DFT results

compound  symmetry  case  theory  remark  result  experimental value
TlLaTe2  R-3m, #166  start: r²SCAN  G0W0@r²SCAN  -  smallest direct energy gap from single-shot GW with r²SCAN orbitals and eigenvalues 2.36 eV; energy of the minimum direct gap above Eg in r²SCAN-based G₀W₀ 0.81 eV  -
Ca4Si3B18  I-4m2, #119  -  r²SCAN  -  heat of formation -0.4 eV atom⁻¹  -
Ni3Cu6Ag2Au2Al6(001) slab  I4/mmm, #139  spin-restricted  r²SCAN  -  surface energy per unit area 1.0 J/m^2  -
WPt3(31-2) slab  C2/m, #12  -  r²SCAN  -  work function φ 5.3 eV  -
Y2AlCr2F15  R-3, #148  -  r²SCAN  the magnetic order is undecided  magnetic moment per atom 0.0 μB/atom  -
cubic perovskite SrSnO3  -  -  HSE06  -  calculated band gap 3.2 eV  SrSnO3 (Pnma): band gap 4.1 eV
Hg3Bi2Sb2  R3m, #160  -  r²SCAN+D4  -  volumetric mass density 9.84 g/cm³; energy above the convex hull of competing phases 35 meV/atom; DOS(EF) 0.27 per eV per atom  -
Tb4WGa12  Im-3m, #229  elements: metals  r²SCAN  -  formation energy of the most stable exchange antisite pair 1.63 eV  -
CdInO(BO3)  Pnma, #62  -  r²SCAN  -  volumetric mass density 6.04 g/cm³; energy above the convex hull of competing phases 2 meV/atom; cohesive energy Ec 5.00 eV atom⁻¹  -
Mg15HfBeSi15As24P8(110) slab  P1, #1  -  r²SCAN  -  surface energy per unit area 0.8 J/m^2  -
Li6Be2O5  P-1, #2  -  a fit to the RPA's screening (on r²SCAN's bands)  -  screening wave vector 1.36 Å⁻¹  -
byströmite (MgSb2O6)  -  -  r²SCAN  -  heat of formation -2.0 eV atom⁻¹  formation enthalpy -1733 kJ/mol, or -1.996 eV per atom (at 298 K, from the Gibbs energy and entropy)